DFT results

Mg<sub>2</sub>AgInTe<sub>4</sub> (I-42m) by PET-MAD-S 1.6+D3(BJ) (machine-learned potential) => Voigt–Reuss–Hill shear modulus 11.23 GPa, VRH-averaged elastic modulus E 30.77 GPa, elastic modulus C<sub>11</sub> 47.47 GPa, elastic modulus C<sub>12</sub> 36.49 GPa, elastic modulus C<sub>13</sub> 35.09 GPa, elastic modulus C<sub>33</sub> 46.40 GPa
AgNO<sub>3</sub> (lunar caustic) (R-3c) by MACE-MPA-0 (machine-learned potential) => formation energy -0.45 eV per atom; vs experiment: AgNO3 (Pbca): formation enthalpy -123.1 kJ/mol (298 K)
ordered V<sub>2</sub>Se<sub>0.75</sub>S<sub>0.25</sub> (I4mm) by rVV10 => K<sub>0</sub> 77 GPa
Rb2TeCl4I2 (I4/m), on the lattice of Cs2TeCl4I2 by DFT-PBEsol => static k value 8.7
Ru<sub>2</sub>GeAl (P4/mmm) by DFT-HSE06 => calculated E<sub>gap</sub> 0.00 eV
InSbSe2 (R-3m) by PET-OMat-S (machine-learned potential) => volume per atom 28.1 Å3/atom
SO<sub>2</sub> (sulfurous anhydride) (P2<sub>1</sub>2<sub>1</sub>2<sub>1</sub>) by DFT (LDA) => volume per atom 14.5 Å3/atom; vs experiment: SO2 (Aea2): volume 18.45 Å³/atom (143 K, diffraction)
Hf<sub>2</sub>GeN<sub>4</sub> (I-42d) by r2SCAN+D3(BJ) => volume per atom 12.6 Å3/atom
ordered AlP<sub>0.25</sub>As<sub>0.75</sub> (P3m1) by DFT-PBEsol => volume per atom 22.2 Å3/atom
RbHI<sub>2</sub> (I4/mcm) by DFT (LDA) (remark: doubtful: it includes the strain energy of another functional's geometry) => formation energy -1.05 eV per atom
Mg<sub>2</sub>CdSc<sub>6</sub>In<sub>3</sub> (C2/m) by DFT-PBEsol => formation energy -0.35 eV per atom
YHOSe (P21/m), -4.5% biaxial strain in the (001) plane by WC => volume per atom 15.5 Å3/atom
L10 manganese aluminum, -2.4% biaxial strain in the (110) plane by SevenNet-l3i5 (machine-learned potential) => lowest zone-center optical phonon frequency (negative if imaginary) 264.0 cm^-1
ScInS<sub>2</sub> (P6<sub>3</sub>/mmc) by rev-vdW-DF2 (remark: doubtful: it includes the strain energy of another functional's geometry) => formation energy -1.55 eV per atom
CuSiO3 (Pmma), -1.5% uniaxial strain along [010] by PET-OMat-S+D3(BJ) (machine-learned potential) (remark: not the ground state) => E<sub>strained</sub> − E<sub>unstrained</sub> 2.528 meV per atom, uniaxial tensile stress (negative in compression) -4.687 GPa
Ga5Sn (Cmmm) by PET-OMAD-S (machine-learned potential) => K<sub>0</sub> 52 GPa
BaAl<sub>2</sub>Se<sub>4</sub> (I422) by DFT-HSE06 => calculated E<sub>gap</sub> 4.17 eV
Ca3S2Se (P-3m1), -1.2% biaxial strain in the (10-10) plane by DFT-r2SCAN (remark: without LO-TO splitting) => highest Γ-point phonon frequency 316 cm^-1
VW<sub>3</sub>CN<sub>3</sub> (Pmm2) by PET-OMat-S (machine-learned potential) => Voigt–Reuss–Hill shear modulus 211.5 GPa, VRH-averaged elastic modulus E 530.5 GPa, ν<sub>VRH</sub> 0.254, longitudinal acoustic velocity (polycrystalline average) 6.866 km s⁻¹, aggregate shear-wave velocity V<sub>S</sub> 3.943 km s⁻¹, elastic Debye temperature θ<sub>D</sub> 604.9 K
ordered Sn<sub>0.5</sub>Ge<sub>0.5</sub>Se<sub>2</sub> (C2/m), -1.5% biaxial strain in the (100) plane by rVV10 => lowest zone-center optical phonon frequency (negative if imaginary) 54.18 cm^-1
Mg7ZnGe4 (P-43m) by DFT-PBEsol (remark: without LO-TO splitting) => highest Γ-point phonon frequency 320 cm^-1
BN (boron nitride) (P-6m2), -4.5% uniaxial strain along [1-100] by TASK => calculated direct band gap 6.116 eV; vs experiment: BN (hexagonal (h-BN), P63/mmc): smallest direct gap 6.4 eV (film, 300 K, photocurrent spectroscopy)
ordered ZrIn<sub>0.5</sub>Al<sub>0.5</sub> (P4/mmm) by DFT-HSE06 => lowest zone-center optical phonon frequency (negative if imaginary) 100.8 cm^-1
YAl<sub>2</sub>InO<sub>6</sub> (R-3) by DD-RSH-CAM => calculated direct band gap 7.480 eV